First-principles data

When Mg2Hg2Te3Se (space group Fmm2) is calculated with DFT-HSE06, the average distance d_avg from Se to the 4 nearest atoms is 2.655 Å. We ran DFT-PBEsol on cubic trivanadium silicide and found that its DOS within ~0.2 eV of EF is 1.551 states/eV per atom. When Mg4La (space group I4/m) is calculated with PET-MAD-S 1.6 (machine-learned potential), the elastic stiffness constant C44 is 20.66 GPa, the polycrystalline Poisson's ratio ν (Hill average) is 0.256, the longitudinal wave velocity of the polycrystalline aggregate is 4.548 km s⁻¹, the polycrystalline transverse sound velocity is 2.605 km s⁻¹ and the elastic Debye temperature θD is 290.2 K. When SrZn3Ag2 (space group P6/mmm) is calculated with DFT-HSE06 (remark: doubtful: it includes the strain energy of another functional's geometry), the ΔHf is -0.2 eV/atom. When Ni2AlGe (space group P4/mmm, tetragonal) is calculated with WC, the DOS within ~0.4 eV of EF is 0.393 states/eV per atom and the maximum zone-centre phonon frequency ω_max of the modelled cell is 321.7 cm^-1. We ran DFT-PBEsol on MnCoNiMg (space group F-43m) and found that its DOS within ~0.2 eV of EF is 0.524 states/eV per atom, its mean Fermi velocity ⟨vF⟩ is 1.738 10⁵ m/s, its spin polarization near EF is 58.13 %, its Hill shear modulus is 76.20 GPa, its Young's modulus E in the Hill approximation is 195.5 GPa and its elastic stiffness constant C11 is 210.1 GPa. We ran PET-MAD-S 1.6 (machine-learned potential) on Hf2ZrCN2 (space group P3m1, trigonal) and found that its ΔHf is -1.7 eV/atom. We ran optB88-vdW on CuAl3As2Te2 (space group P-4m2) and found that its calculated band gap Eg is 0.9 eV. We ran DFT-PBEsol on GaAlN2 (space group I-42d, tetragonal) (+2.4% equibiaxial strain in (100), other strain components zero) and found that its calculated band gap Eg is 2.4 eV. We ran DFT-r2SCAN on Mo2Ga (space group I4/mmm) and found that its V/N is 15 A^3/atom. Experimentally, CdO (Fm-3m) has a smallest direct gap of 2.3 eV (approximate). When wurtzite cadmium(II) oxide is calculated with DFT-HSE06, the calculated direct band gap is 1.101 eV. We ran DFT-PBEsol on HfZr5N2 (space group C2, monoclinic) and found that its V/N is 18 A^3/atom. We ran EAM (force field) on CoPt7 (space group I4/mmm, tetragonal) and found that its Hill shear modulus is 72.89 GPa, its Young's modulus E in the Hill approximation is 201.5 GPa, its elastic stiffness constant C11 is 359.1 GPa, its elastic stiffness constant C12 is 253.1 GPa, its elastic stiffness constant C13 is 250.7 GPa and its elastic stiffness constant C33 is 344.1 GPa. When Sc3InO (space group Pm-3m) is calculated with DFT (LDA), the V/N is 16 A^3/atom. When Nb2CrRu (space group Fm-3m, cubic) is calculated with DFT-r2SCAN, the ΔHf is -0.1 eV/atom. We ran DFT-r2SCAN on Ba2CuNiGe6 (space group Amm2, orthorhombic) and found that its longest Ge bond length in the first coordination shell is 2.749 Å. We ran DFT-PBEsol on TaAu (space group P4/mmm, tetragonal) (lattice fixed to that of TaPt) and found that its e-ph resistivity at 300 K (I ∥ ab) is 8.941 uOhm cm, its e-ph resistivity at 300 K (I ∥ c) is 16.63 uOhm cm, its λe-ph is 0.490 and its mean free path of electrons at 300 K is 7.923 nm. We ran DFT-r2SCAN on Ti2GeSi (space group Amm2) and found that its ΔHf is -0.5 eV/atom. When InGa3As3Sb (space group P3m1, trigonal) is calculated with DFT-r2SCAN, the ΔHf is -0.3 eV/atom. We ran DFT-r2SCAN on BaSr3AsGe3 (space group Pmm2, orthorhombic) (remark: doubtful: the k-mesh, or the interpolation on it, may be too coarse) and found that its density is 4.754 g/cc, its mean distance to the closest neighbouring atom is 3.002 Å, its lattice parameter a is 4.367 Å, its b lattice parameter is 4.812 Å, its length of lattice vector c is 11.52 Å and its ⟨d⟩ from the As site to its 2 NNs is 2.637 Å. When indium orthoniobate (InNbO4) (space group Cmcm, orthorhombic) is calculated with DFT-PBEsol, the ΔHf is -2.2 eV/atom. In the lab, unstrained CdTe (F-43m) shows a highest zone-centre phonon of 141 cm⁻¹ (Raman scattering). We ran PBEsol+D3(BJ) on wurtzite cadmium(II) telluride (space group P6_3mc, hexagonal) ((11-20)-plane biaxial strain: +1%) (remark: without LO-TO splitting) and found that its maximum zone-center phonon frequency (no LO-TO splitting) is 161 cm^-1. When SrCa2O3 (space group P-3m1) is calculated with DFT-PBEsol, the elastic stiffness constant C13 is 62.00 GPa, the elastic stiffness constant C33 is 200.1 GPa, the elastic stiffness constant C44 is 74.93 GPa, the polycrystalline Poisson's ratio ν (Hill average) is 0.229, the longitudinal wave velocity of the polycrystalline aggregate is 7.032 km s⁻¹ and the polycrystalline transverse sound velocity is 4.171 km s⁻¹. When Ca4Ag3AuAs4 (space group Imm2, orthorhombic) is calculated with DFT-PBEsol (remark: without LO-TO splitting), the maximum zone-center phonon frequency (no LO-TO splitting) is 230 cm^-1.